DFT results

[LDA] fcc metallic lead: Drude plasma energy ħω_p averaged over directions = 8.850 eV, direction-averaged ρλ = 8.569 10⁻¹⁶ Ω m² [lab value: plasma energy 7.36 eV (Drude fit by eye to infrared optical constants)]